DFT results

Q: What does DFT (LDA) give for a 2D slab of 1T-TiSe₂ (space group P3̄m1, trigonal) (1-layer)?
A: The density of electronic states g(E) within roughly 0.2 eV on either side of the Fermi level is 0.303 states/eV per atom.

Task: estimate the MACE-MPA-0+D3(BJ) (machine-learned potential) result for the point defect Ge(Si)× (site 2 of 2) in monoclinic GeSi₂N₄ (space group Cc, monoclinic) (28-site supercell, all Δμ = 0 relative to the elemental phases).
Answer: defect formation enthalpy ΔH_f 2.35 eV

Task: estimate the mBJ result for trigonal Ga₃InN₄ (space group P3m1, trigonal).
Answer: calculated width of the largest electronic gap close to E_F 1.769 eV and calculated electronic gap between occupied and empty levels 1.769 eV
Measurements on Ga3InN4 (alloy, P63mc) find a band gap of 2.55 eV (film, 105 nm, 295 K, optical transmission).

Q: What does DFT-PBEsol give for hexagonal MoTaC₂ (space group P6̄m2, hexagonal)?
A: The atomic volume is 10.7 Å³/atom.

Q: What does DFT-PBEsol give for the point defect V(Si)× (next to 3 Mo, 5 Si and 2 W) in orthorhombic MoW₂Si₆ (space group C222, orthorhombic) (calculated in a cell of 36 atoms)?
A: The average outward displacement of the defect's nearest neighbors is -0.059 angstrom and the maximum host-atom displacement is 0.181 angstrom.

Task: estimate the PBE+D3 result for a neutral N interstitial in β-Si3N4 (space group P63/m) (28-atom cell, Si-rich) (remark: doubtful: it includes the strain energy of another functional's geometry).
Answer: defect formation enthalpy ΔH_f 7.23 eV

Task: estimate the HSE03 result for the point defect V(Te)× (site 6 of 6) in monoclinic BiSb₃Te₆ (space group Cm, monoclinic) (calculated in a cell of 30 atoms).
Answer: calculated width of the largest electronic gap close to E_F 0.419 eV and calculated electronic gap between occupied and empty levels 0.419 eV
In experiments on undoped BiSb3Te6 (alloy, R-3m), the band gap is 0.17 eV (FTIR absorption edge).

Task: estimate the PET-OMat-S (machine-learned potential) result for the (11-20) surface of Na5Cl4Br (space group R-3m) (4.0 Å film).
Answer: surface energy 0.25 J/m²

Task: estimate the DFT-PBE result for the orthorhombic MoWTa (010) surface (space group Fmm2, orthorhombic) (t_film = 6.9 Å).
Answer: average distance from each atom to its closest neighbor 2.735 angstrom, extent of the slab's atomic coordinates along the surface normal 4.684 angstrom and shortest interatomic distance 2.703 angstrom

Q: What does PBE+rVV10L give for a 2D slab of orthorhombic WTaS₄ (space group Pmma, orthorhombic) (4-layer)?
A: The workfunction is 5.88 eV.

Task: estimate the r2SCAN+D3(BJ) result for a neutral Sc vacancy (site 2 of 2) in Sc2TaNbO8 (space group P2) (24-atom cell, from the pure elements) (remark: doubtful: it includes the strain energy of another functional's geometry).
Answer: defect formation enthalpy ΔH_f 15.50 eV

Q: What does PET-OMat-S (machine-learned potential) give for the tetragonal MnCoPrSi₂ (100) surface (space group I4̄m2, tetragonal) (t_film = 4.0 Å)?
A: The surface energy is 1.59 J/m².

Q: What does PET-OMAD-S (machine-learned potential) give for Al2AsP (space group P-4m2)?
A: The excess enthalpy over a mechanical mixture of F4̄3m AlP and F4̄3m AlAs is 5.104 meV/atom.

Q: What does DFT-PBEsol give for the point defect Nᵢ× in triclinic ZnMg₃Si₄N₈ (space group P1, triclinic) (32-site supercell, all Δμ = 0 relative to the elemental phases)?
A: The defect formation enthalpy ΔH_f is 4.32 eV.

Q: What does rSCAN give for a 2D slab of Nb₂CS₂?
A: The density of electronic states g(E) within roughly 0.4 eV on either side of the Fermi level is 0.294 states/eV per atom.

Task: estimate the DFT-PBE result for the hexagonal PbAgY (101̄0) surface (space group P6̄2m, hexagonal) (t_film = 19.6 Å).
Answer: surface energy 1.03 J/m²